## Pb2AsTaO6 (space group Amm2)
MACE-MPA-0 (machine-learned potential) results
atomic volume: 16 A^3/atom

## zinc-blende BeO, +0.8% biaxial strain in the (111) plane
PBEsol results
calculated minimum direct energy gap: 7.038 eV
expt.: unstrained BeO (wurtzite, P63mc): band gap 10.6 eV

## C12 Hg1 Li1 (space group P6/mmm, hexagonal)
PBE results
E_f: -0.1 eV/atom

## Al3 B1 N4 (space group P-43m, cubic), +3.6% biaxial strain in the (001) plane
PBEsol results
hole effective mass mh* harmonically averaged over directions: 0.762 m_0
E_strain: 23.65 meV per atom
average in-plane normal stress (+ tensile, − compressive): 10.95 GPa

## Cd2 Ge1 O8 Sn2 (space group C2/m, monoclinic)
r2SCAN results
unit cell dimension a: 13.96 angstrom
b: 3.148 angstrom
c lattice constant: 10.29 angstrom
volumetric mass density: 6.173 g/cc
mean NN distance: 1.994 angstrom
conventional unit cell angle β: 127.9 °

## Hg1 Li4 Pb1 Rh2 (space group R3m, rhombohedral)
MACE-MPA-0 (machine-learned potential) results
Hill shear modulus: 17.08 GPa
Hill Young's modulus EH: 47.19 GPa
elastic stiffness constant C11: 108.8 GPa
elastic stiffness constant C12: 50.37 GPa
elastic stiffness constant C13: 39.26 GPa
elastic stiffness constant C33: 121.8 GPa

## ordered Ga0.5Sc0.5N (space group P-6m2, hexagonal)
PBE0 results
calculated minimum direct energy gap: 2.285 eV

## Br1 Cs1 I5 Rb1 Si1 (space group Imm2, orthorhombic), +2.4% biaxial strain in the (001) plane, other dimensions held
HSE06@PBE results
calculated band gap: 1.3 eV